Calculated properties

monoclinic WO₃ (P2₁/c) (at the r2SCAN geometry) was studied in r²SCAN0, where its calculated energy gap equals 3.91 eV. In the lab, it shows a band gap of 2.8 eV (monoclinic).
CdI2-type TiCl₂ (P3̄m1) was studied in rVV10, where its calculated energy gap equals 0.00 eV.
K₂Mg(CO₃)₂ (R3̄m) was studied in SCAN, where its calculated energy gap equals 4.88 eV.
Within BEEF-vdW, Tl3CuNb2Se12 (P21/c) is found to have a calculated energy gap of 1.08 eV.
Within LAK, half-Heusler HfPdSn is found to have a calculated energy gap of 0.56 eV.
tetradymite-type Sb₂Te₂Se was studied in B3LYP (remark: it relaxed far from the starting structure), where its calculated energy gap equals 1.36 eV. As measured, Sb2Te2Se (R-3m) has a band gap of 0.34 eV (296 K, optical transmission).
Be2SiO4 (R-3) was studied in HSEsol, where its calculated energy gap equals 7.88 eV. Experiment gives it a band gap of 8.5 eV (single crystal, 300 K, estimate from VUV reflection and luminescence excitation spectra).
Na₂MnGe₂Se₆ (I4/mcm) (r2SCAN+rVV10 optimized structure) was studied in r²SCANh, where its calculated energy gap equals 2.27 eV. As measured, it has an optical gap of 1.93 eV (an indirect gap, at an unstated temperature, by UV-vis-NIR spectroscopy).